Cs3YBr6 (Fm-3m, cubic), P = 3 GPa by rSCAN → calculated band gap 4.88 eV
MnFeGe (P63/mmc, hexagonal), (0001)-plane biaxial strain: -0.5% by GGA-PBEsol → magnetic moment 0.94 Bohr magnetons per atom
Zn4GeSi3N8 (P-4, tetragonal) by r²SCAN → calculated smallest direct gap 3.455 eV
Sn2NF4Cl (Pmmm, orthorhombic) by PET-MAD-S 1.6 (machine-learned potential) → G_VRH 31.40 GPa, aggregate Young's modulus Y (VRH) 83.02 GPa
SnPb2S3 (Immm), +4.5% biaxial strain in the (001) plane, other dimensions held by GGA-PBE → calculated smallest direct gap 0.367 eV
LiAgO (R3m, rhombohedral) by GGA-PBE → enthalpy of formation -0.81 eV per atom
MgNiTi2O6 (R3), at 5 GPa by vdW-DF-C09 → calculated band gap 1.13 eV
GaN (P63/mmc, hexagonal) by GFN1-xTB (tight binding) → atomic volume 11.3 Å³/atom [observed: GaN (P63mc): volume = 11.52 Å³/atom (diffraction)]
Mo4Nb2N3 (C2/m, monoclinic) by PW91 → density of electronic states g(E) within roughly 0.2 eV on either side of the Fermi level 0.633 states/eV per atom
Pd4Al3Sn (R3) by GGA-PBE → enthalpy of formation -0.76 eV per atom
Al4HfZrC5 (R3m), at 3 GPa by BLYP → density of electronic states g(E) within roughly 0.4 eV on either side of the Fermi level 0.150 states/eV per atom
TiMo6 (Fmmm, orthorhombic) by SevenNet-l3i5 (machine-learned potential) (remark: without LO-TO splitting) → highest Γ-point phonon frequency 233 cm^-1
KScHf2O6 (Pmm2, orthorhombic) by MACE-MPA-0 (machine-learned potential) → lowest zone-center optical phonon frequency (negative if imaginary) -143.9 cm^-1
NbMoNi6 (P-6m2, hexagonal) by GGA-PBEsol → density of electronic states g(E) within roughly 0.2 eV on either side of the Fermi level 0.702 states/eV per atom
TlAg2I3 (Cmcm), on the lattice of CsAg2I3 by HSE06@PBE → calculated band gap 3.09 eV
SnMgSeTe (P3m1, trigonal) by PET-MAD-S 1.6 (machine-learned potential) → stiffness matrix element C44 11.20 GPa, VRH Poisson's ratio 0.418
YSc2InN4 (I-4m2, tetragonal) by MACE-MPA-0 (machine-learned potential) (remark: without LO-TO splitting) → highest Γ-point phonon frequency 492 cm^-1
Ge2WCrTe6, two-dimensional crystal, in-plane strain: +4.8%, biaxial by GGA-PBEsol → mean nearest-neighbour (NN) spacing 2.629 Å, thickness between the outermost atoms 3.243 Å, smallest first-neighbour distance of tungsten 2.785 Å, first-shell W bond distance (max.) 2.785 Å
NiAs-type CrTe (P63/mmc, hexagonal) by AM05 (remark: not the ground state) → magnetic moment 0.00 Bohr magnetons per atom [observed: saturation moment per atom = 1.2 μB (extrapolated to 0 K)]
RbCuTe (P4/nmm, tetragonal), (001)-plane biaxial strain: +1% by GGA-PBEsol → E_strain 0.764 meV per atom, avg. in-plane stress (+ = tension) 0.459 GPa
Cd2MgSe3 (I-4m2, tetragonal) by GGA-PBEsol → atomic volume 27.5 Å³/atom
Mo2ReS6 (P3m1, trigonal), P = 1 GPa by PBE+D3(BJ) → atomic volume 16.8 Å³/atom
Ru5Rh (P-3m1, trigonal), (0001)-plane biaxial strain: -1.2% by GGA-PBE → strain perpendicular to the (0001) plane 0.698 %
Zr3NbMo2N6 (Cm, monoclinic), (010)-plane biaxial strain: +0.5% by PET-MAD-S 1.6 (machine-learned potential) → E_strain 0.861 meV per atom, avg. in-plane stress (+ = tension) 2.499 GPa
HfZr3O8 (Amm2, orthorhombic), (001)-plane biaxial strain: -2% by SevenNet-0 (machine-learned potential) → atomic volume 11.3 Å³/atom
ScNi5 (P6/mmm) by r²SCAN → magnetic moment 0.32 Bohr magnetons per atom
HfGeO4 (Cmmm, orthorhombic) by GGA-PBE → lowest zone-center optical phonon frequency (negative if imaginary) 117.0 cm^-1
Cd4SSeTe2 (P3m1), P3m1 order with 40% unlike pairs by GGA-PBE → a 4.484 Å, cell length c 14.69 Å, density 5.296 g/cm^3, mean nearest-neighbour (NN) spacing 2.690 Å
LiAlH4 (P-43m, cubic), (110)-plane biaxial strain: +1.5% by GGA-PBEsol → lowest zone-center optical phonon frequency (negative if imaginary) 223.0 cm^-1, mean high-frequency relative permittivity 3.366
NbSeF2 (P4/mmm, tetragonal) by GGA-PBEsol → density 4.305 g/cm^3, mean nearest-neighbour (NN) spacing 2.136 Å, a 4.051 Å, cell length c 4.934 Å, ⟨d⟩ from the Se site to its 2 NNs 2.467 Å
rocksalt CsCl by PW91 → calculated band gap 5.07 eV [observed: CsCl (Pm-3m): band gap = 8.3 eV]
Ni2InSb (Pmma), +1% uniaxial strain along [001] by GGA-PBE → atomic volume 17.7 Å³/atom